ordered Al₂Sn₀.₅Si₀.₅Se (space group No. 82)
functional: PBEsol
remark: doubtful
static relative permittivity: 15.0

CdScAsSe (space group R3m), on the lattice of CdYAsSe
functional: r²SCAN
static relative permittivity: 12.7

GeO₂ (space group No. 15)
functional: r²SCAN
static relative permittivity: 6.2
expt.: GeO2 (P42/mnm): static permittivity 14.5 (single crystal, in the basal plane, infrared reflectance)

SnC (space group No. 136), uniaxial [001] strain of -0.5%
functional: r²SCAN
remark: doubtful
static relative permittivity: 12.4

FrCs₃At₄ (space group No. 229)
functional: r2SCAN+D3(BJ)-ATM
static relative permittivity: 7.0

MgSiO₃ post-perovskite, uniaxial [010] strain of -1%
functional: PBEsol
static relative permittivity: 14.0
expt.: unstrained MgSiO3 (phase not stated): static permittivity 6 (ceramic, at 1 MHz)

Ba₂SrPbSe₄ (space group No. 10), +2.25% (001) biaxial strain
functional: PBEsol
static relative permittivity: 23.1

KNa₂TlBr₂Cl₂ (space group No. 10)
functional: PBEsol
static relative permittivity: 10.5

NaHS (space group No. 87), ε_biax = +2.4% in the (001) plane, all other strains zero
functional: PBEsol
static relative permittivity: 11.0

CaO₃ (space group No. 41), +1.5% (001) biaxial strain
functional: LDA
static relative permittivity: 10.5

K₂HgSnSe₄ (space group No. 121), at a pressure of 1 GPa
functional: PBEsol
static relative permittivity: 11.6

CsRbNa2Cd2O4 (space group Cm)
functional: PBEsol
remark: doubtful
static relative permittivity: 12.9

Li₂HgGeS₂Te₂ (space group No. 5)
functional: r²SCAN
static relative permittivity: 11.8

Cs2KRbAu2P2 (space group Pm)
functional: r²SCAN
remark: doubtful
static relative permittivity: 13.0

Lu₂TaBiO₈ (space group No. 5)
functional: PBEsol
static relative permittivity: 25.9

TlSbF6 (space group C2/m)
functional: PBEsol
static relative permittivity: 7.7

SrMg₂As₂O₈ (space group No. 148)
functional: r2SCAN+D3(BJ)
static relative permittivity: 13.4

Sr₂ScIn₃O₈ (space group No. 8)
functional: PBEsol
static relative permittivity: 20.0

BaMgS₂O₈ (space group No. 148)
functional: PBEsol
static relative permittivity: 8.3

RaSrBr₄ (space group No. 166), ε_biax = +3% in the (0001) plane, all other strains zero
functional: r²SCAN
static relative permittivity: 11.1

PNO (space group No. 24), uniaxial [100] strain of +1.6%, laterally clamped
functional: r2SCAN+D4
static relative permittivity: 6.0

Na2HfF6 (space group P-62m)
functional: r²SCAN
static relative permittivity: 9.1

Na₃AsSe₄ (space group No. 121), in the Na₃SbSe₄ lattice
functional: PBEsol
static relative permittivity: 7.8

NaGaSbH (space group P3m1)
functional: PBEsol
remark: doubtful
static relative permittivity: 17.4

chalcopyrite MgSiP₂, strained +2.25% in shear between [100] and [001]
functional: r²SCAN
static relative permittivity: 10.1

AlAs, +1% (111) biaxial strain
functional: PBEsol+D4
static relative permittivity: 11.5
expt.: unstrained AlAs (zincblende, F-43m): static permittivity 10.06

Ba₄As₂HBr (space group No. 166), ε_biax = +3% in the (0001) plane, all other strains zero
functional: r²SCAN
static relative permittivity: 28.3

In₄SnO₈ (space group No. 12)
functional: PBEsol
remark: doubtful
static relative permittivity: 11.3

SrCa₂N₂ (space group No. 164)
functional: PBEsol
static relative permittivity: 28.3

CdInGaSe2Te2 (space group C2), at 2 GPa
functional: PBEsol
remark: doubtful
static relative permittivity: 12.6

In2GaAlSb2P2 (space group P1)
functional: r²SCAN
remark: doubtful
static relative permittivity: 13.8

Ba6SSe3Te2 (space group C2/m)
functional: r²SCAN
static relative permittivity: 13.3